Computed values

With MACE-MPA-0 (machine-learned potential), we obtain for magnesium boron nitride in P4/mmm, no. 123 a mean atomic volume of 11 Å^3/atom. As measured, Mg3BN3 (P63/mmc) has a volume of 12.46 Å³/atom (diffraction).